When Ca<sub>3</sub>MgTe<sub>2</sub>Br<sub>4</sub> (space group R3m) is calculated with r2SCAN+rVV10, the bulk modulus is 22 GPa. We ran r2SCAN meta-GGA on Al2BiAs (space group I-42d) and found that its bulk modulus is 58 GPa. Experimentally, CrB4 (Pnnm) has a bulk modulus of 232 GPa. When CrB4 (space group Pnnm) is calculated with r2SCAN meta-GGA, the bulk modulus is 282 GPa. We ran r2SCAN+rVV10 on PbSb<sub>3</sub>OSe<sub>2</sub>S<sub>2</sub>F (space group C2/m) and found that its bulk modulus is 30 GPa. When ordered Mg<sub>0.75</sub>Cd<sub>0.25</sub>Se (space group P-43m) is calculated with r2SCAN+rVV10, the bulk modulus is 51 GPa. We ran r2SCAN meta-GGA on SrZnSbH (space group R-3m) and found that its bulk modulus is 44 GPa. When Zr<sub>6</sub>CN<sub>5</sub> (space group P-31m) is calculated with r2SCAN meta-GGA, the bulk modulus is 252 GPa. When CaPdSi3 (space group I4mm) is calculated with DFT (PBEsol), the bulk modulus is 101 GPa. When yttrium technetium boride (YTcB<sub>2</sub>) (space group Pnma) is calculated with r2SCAN meta-GGA, the bulk modulus is 192 GPa. When the Nb-Ag compound Nb<sub>3</sub>Ag (space group Cmmm) is calculated with r2SCAN meta-GGA, the bulk modulus is 156 GPa. In the lab, Nb3Ga (Pm-3n) shows a bulk modulus of 198 GPa (powder). We ran r2SCAN meta-GGA on A15 Nb<sub>3</sub>Ga and found that its bulk modulus is 172 GPa. When protactinium cadmium carbide (Pa<sub>2</sub>CdC) (space group P6<sub>3</sub>/mmc) is calculated with DFT (PBEsol), the bulk modulus is 86 GPa. We ran DFT-LDA on the Zr-Rh-Ir-In compound Zr<sub>3</sub>Rh<sub>2</sub>IrIn<sub>3</sub> (space group P-6) and found that its bulk modulus is 159 GPa. We ran r2SCAN meta-GGA on W<sub>2</sub>ReB<sub>2</sub>C<sub>2</sub> (space group P6<sub>3</sub>mc) and found that its bulk modulus is 382 GPa. We ran r2SCAN meta-GGA on the Sc-Zr-Pt compound Sc<sub>2</sub>Zr<sub>3</sub>Pt<sub>3</sub> (space group P6<sub>3</sub>/mcm) and found that its bulk modulus is 136 GPa. We ran r2SCAN+rVV10 on BiSb<sub>2</sub>Te (space group R3m) and found that its bulk modulus is 58 GPa. We ran r2SCAN+U on cesium cobalt manganese oxide (CsCoMn<sub>2</sub>O<sub>6</sub>) (space group P6<sub>3</sub>/mcm) and found that its bulk modulus is 70 GPa. We ran r2SCAN meta-GGA on Rb<sub>4</sub>Si<sub>5</sub>O<sub>12</sub> (space group P4<sub>2</sub>/n) and found that its bulk modulus is 20 GPa. We ran r2SCAN+rVV10 on Cd3ZnS4 (space group P63mc) and found that its bulk modulus is 67 GPa. We ran r2SCAN meta-GGA on L12 LiAl<sub>3</sub> and found that its bulk modulus is 70 GPa. When bismuth tin telluride (Bi<sub>4</sub>Sn<sub>7</sub>Te<sub>13</sub>) (space group P-1) is calculated with r2SCAN+rVV10, the bulk modulus is 34 GPa. We ran r2SCAN meta-GGA on LiAlW2Si3N8 (space group Pm) and found that its bulk modulus is 153 GPa. In experiments on Ni2Si (Pnma), the bulk modulus is 147 GPa (orthorhombic Pbnm, x-ray diffraction). We ran r2SCAN meta-GGA on nickel silicide (Ni<sub>2</sub>Si) (space group Pnma) and found that its bulk modulus is 215 GPa. When calcium silver bismuth telluride (CaAgBiTe<sub>3</sub>) (space group R3m) is calculated with r2SCAN+rVV10, the bulk modulus is 45 GPa. When TaSb2 (C2/m) is measured, the bulk modulus is 131.2 GPa (monoclinic, third-order Birch-Murnaghan fit, high-pressure synchrotron XRD). We ran r2SCAN meta-GGA on tantalum antimonide (TaSb<sub>2</sub>) (space group C2/m) and found that its bulk modulus is 109 GPa. When Ga4Sb3As (space group P-43m) is calculated with r2SCAN+rVV10, the bulk modulus is 59 GPa. We ran r2SCAN meta-GGA on LuBN<sub>2</sub> (space group P2<sub>1</sub>) and found that its bulk modulus is 158 GPa. When lead tin oxide (PbSn<sub>2</sub>O<sub>6</sub>) (space group P4<sub>2</sub>/mnm) is calculated with r2SCAN meta-GGA, the bulk modulus is 184 GPa. When gold indium gallium oxide (Au<sub>4</sub>InGa<sub>3</sub>O<sub>8</sub>) (space group P6<sub>3</sub>/mmc) is calculated with r2SCAN meta-GGA, the bulk modulus is 166 GPa. When Zn<sub>2</sub>AsN<sub>3</sub> (space group Cmc2<sub>1</sub>) is calculated with r2SCAN meta-GGA, the bulk modulus is 170 GPa. When the Cs-Ag compound CsAg (space group Fm-3m) is calculated with r2SCAN+rVV10, the bulk modulus is 7 GPa. When cesium copper oxide (Cs<sub>4</sub>Cu<sub>6</sub>O<sub>5</sub>) (space group P6<sub>3</sub>/m) is calculated with r2SCAN+U, the bulk modulus is 23 GPa.